RuCoCu2 [P3m1], (11-20) surface, 3.9 Å film / PET-OMat-S (machine-learned potential) / specific surface energy 2.15 J/m²
CrOCl [Pmmn] / HSEsol / max. atomic spin moment m_s 2.464 μ_B
S2Ta [No. 166], two-dimensional (2D) nanosheet, 1 layer thick / vdW-DF-cx / work function φ 5.12 eV; vs experiment: S2Ta (P63/mmc): work function = 5.6 eV
In4GaSb5 [R3m] / GGA-PBEsol (remark: doubtful) / DOS within ~0.4 eV of E_F 0.052 states/eV per atom
tetragonal WSi2 [I4/mmm], neutral W vacancy, 27-atom cell / LDA / DOS within ~0.4 eV of E_F 0.161 states/eV per atom
CaF4Mg [No. 65], (010) surface, 7.1 Å thick film / HSE06@PBE / ionization potential (IP) 10.38 eV
Pb2SSe [No. 123], (110) surface, 12.0 Å thick film / LDA / ionization potential (IP) 4.74 eV
NbW3S3Se5 [Pm] / PBE+D3(BJ) / volume 19.2 Å^3/atom